First-principles data

Compound; Space group; experimental value; Theory; Remark; Result
Ca3LaGaSb4; P21/c; -; r2SCAN+rVV10; -; E_form -1.09 eV atom⁻¹
orthorhombic ordered Mg0.4Cd0.6S; Cmc2_1; -; r2SCAN+rVV10; -; "calculated density 3.78 g/cm³; decomposition energy ΔE_d (compound minus competing phases) 20 meV per atom; cohesive energy 3.43 eV atom⁻¹"
monoclinic InRhTiO5; Cc; -; r²SCAN; -; E_form -2.05 eV atom⁻¹
trigonal CuZr2MoN4; P321; -; r²SCAN; -; "calculated density 6.44 g/cm³; decomposition energy ΔE_d (compound minus competing phases) 217 meV per atom; cohesive energy 6.01 eV atom⁻¹; density of states at the Fermi level 0.22 per eV per atom"
Cu2ZnRuO4; C2/m; -; r²SCAN; -; "site magnetic moment (max.) 1.09 μ_B; magnetic polarization J 0.00 T; energetic preference for ferromagnetism over the lowest-lying alternative ordering -14.7 meV per magnetic atom"
monoclinic Mo2Se5; C2/m; -; r2SCAN+rVV10; the magnetic order is undecided; net spin moment 0.02 Bohr magnetons per atom
tetragonal NbMn2; I4/mmm; NbMn2 (P63/mmc): formation enthalpy -45.2 kJ/mol (at 298 K, by drop calorimetry); r2SCAN+rVV10; -; E_form -0.01 eV atom⁻¹
monoclinic Ni2SnO5; P2/c; -; r2SCAN+U+rVV10; -; net spin moment 0.25 Bohr magnetons per atom